First-principles data

Compound & Symmetry & System & expt. & Functional & Remark & Cell volume per atom [Å3/atom] \\
\hline
Mn2Co3Al & Cmmm & - & - & DFT-PBEsol & - & 11 \\
hexagonal NbW$_3$S$_4$Se$_4$ & P$\bar{6}$m2 & -2% (0001) biaxial strain & - & r2SCAN+D3(BJ) & - & 19 \\
hexagonal Hf$_6$CoGa$_2$ intermetallic & P$\bar{6}$2m & at a pressure of 16 GPa & - & PET-OMat-S (machine-learned potential) & - & 17 \\
trigonal Nb$_4$Si$_2$BC & P312 & - & - & MACE-MPA-0 (machine-learned potential) & - & 14 \\
rhombohedral zinc diphosphide & R3m & +1% (11$\bar{2}$0) biaxial strain & unstrained ZnP2 (P43212): volume = 19.82 Å³/atom (diffraction) & BEEF-vdW & - & 17 \\
LN-type zinc tin trioxide & - & +3.6% [1$\bar{1}$00] uniaxial strain & - & DFT-r2SCAN & - & 11 \\
hexagonal Fe$_2$AsTe & P6$_3$/mmc & - & - & DFT-PBEsol & - & 15 \\
rhombohedral TaTiCo$_3$Cu intermetallic & R3m & +2.4% [0001] uniaxial strain & - & DFT-PBEsol & - & 12 \\
tetragonal FeNi$_3$ intermetallic & P4/mmm & - & FeNi3 (Pm-3m): volume = 11.14 Å³/atom (diffraction) & rVV10 & not the ground state & 11 \\
rhombohedral sulphur & - & -2.25% (11$\bar{2}$0) biaxial strain & unstrained S (R-3): volume = 23.56 Å³/atom (183 K, diffraction) & r2SCAN+rVV10 & - & 22 \\
Ag₂BeGeSe₄ & #40 & - & - & DFT-PBEsol & - & 23 \\
orthorhombic PbZn$_3$Se$_2$Te$_2$ & Pmm2 & - & - & PET-OMat-S+D3(BJ) (machine-learned potential) & - & 29 \\
tetragonal hafnium copper arsenide Hf$_2$CuAs$_4$ & P$\bar{4}$m2 & - & - & PET-MAD-S 1.6 (machine-learned potential) & - & 18 \\
tetragonal ordered Hg$_{0.5}$Cd$_{0.5}$S$_{0.5}$Te$_{0.25}$Se$_{0.25}$ & P4/mmm & - & - & PET-MAD-S 1.6 (machine-learned potential) & - & 24 \\
C8H9NS & P-1 & - & - & HSE06+D3 & - & 10 \\
rhombohedral ZnS$_2$C$_2$O$_6$F$_6$ & R$\bar{3}$ & - & - & r2SCAN+D3(BJ) & - & 12 \\
AuI & Cmcm & - & AuI (P42/ncm): volume = 32.48 Å³/atom (diffraction) & vdW-DF2 & - & 40 \\
CuZnBi & Cmcm & - & - & rev-vdW-DF2 & - & 20 \\
triclinic ordered Hf$_{0.5}$Ti$_{0.5}$SnSe$_4$ & P$\bar{1}$ & - & - & rVV10 & - & 26 \\
Cs4RbKP2 & P-6m2 & - & - & PET-MAD-S 1.6 (machine-learned potential) & - & 43 \\
tetragonal lanthanum iridium indium silicide La$_2$Ir$_3$InSi$_4$ & P$\bar{4}$m2 & at a pressure of 1.5 GPa & - & PET-OMat-S (machine-learned potential) & - & 19 \\
monoclinic zirconium titanium tungsten silicide Zr$_2$TiWSi$_4$ & Pm & - & - & PET-OMat-S (machine-learned potential) & - & 16 \\
tetragonal yttrium platinum phosphide Y$_2$Pt$_5$P$_2$ & P4/mmm & - & - & DFT-r2SCAN & - & 17 \\
tetragonal ordered Mg$_{0.4}$Hg$_{0.4}$Zn$_{0.2}$Te & I$\bar{4}$m2 & -1% (001) biaxial strain & - & SevenNet-l3i5 (machine-learned potential) & - & 34 \\
tetragonal silver cadmium aluminum telluride AgCd$_2$AlTe$_4$ & I$\bar{4}$2m & - & - & MACE-MPA-0+D3(BJ) (machine-learned potential) & - & 33 \\
monoclinic tin bismuth sulfide SnBiS & C2/m & at a pressure of 3 GPa & - & r2SCAN+rVV10 & - & 28 \\
cubic Ta$_2$CrMn intermetallic & Fm$\bar{3}$m & - & - & DFT-PBEsol & - & 14 \\
Cd5OSe4 & I-4m2 & - & - & DFT-r2SCAN & - & 26 \\
Ni8AuInSn2 & P3m1 & - & - & SevenNet-l3i5 (machine-learned potential) & - & 14 \\
trigonal ordered Sn$_{0.5625}$Si$_{0.4375}$ & P3m1 & +1.5% (0001) biaxial strain & - & GFN1-xTB (tight binding) & - & 29 \\
monoclinic ordered Ba$_{0.5}$Ca$_{1.5}$SnSb$_2$ & C2 & at a pressure of 1 GPa & - & SevenNet-l3i5 (machine-learned potential) & - & 31 \\
Ca2RuCoSn4 & Amm2 & - & - & MACE-MPA-0 (machine-learned potential) & - & 22 \\